aluminum arsenide (AlAs), (001) plane strained biaxially by -2.25%, remaining dimensions unchanged by HSE06 -> computed band gap 2.06 eV [experimental value: unstrained AlAs (cubic, F-43m): band gap 2.16 eV (indirect)]
zinc-blende boron phosphide, ε_biax = +2.4% in the (001) plane by PBE0 -> computed band gap 2.18 eV [experimental value: unstrained BP (adamantine, F-43m): band gap 2.0 eV (300 K)]
CaCd₂P₂ in P3̄m1, No. 164, (0001) plane strained biaxially by +2.4%, remaining dimensions unchanged by PBE+D4 -> computed band gap 0.67 eV [experimental value: unstrained CaCd2P2 (P-3m1): band gap 1.58 eV (powder, photoluminescence)]
vacancy-ordered double perovskite rubidium hexachlorostannate, external pressure of 2 GPa by SCAN -> computed band gap 2.85 eV [experimental value: Rb2SnCl6 (Fm-3m) at ambient pressure: optical gap 4.42 eV (powder, diffuse reflectance)]
α-lithium aluminate in R3̄m, No. 166, +3.38% shear, axes [0001] and [11̄00] by GW (G0W0 from PBE) -> computed band gap 9.23 eV
NaSbF6 in Fm-3m, at 10 GPa by PBE0@PBE -> computed band gap 9.00 eV
Ba₂SeS in P4/mmm, No. 123 by PBEsol -> computed band gap 1.90 eV
B3 beryllium selenide by GW (G0W0 from PBEsol) -> computed band gap 3.70 eV [experimental value: band gap 4.2 eV]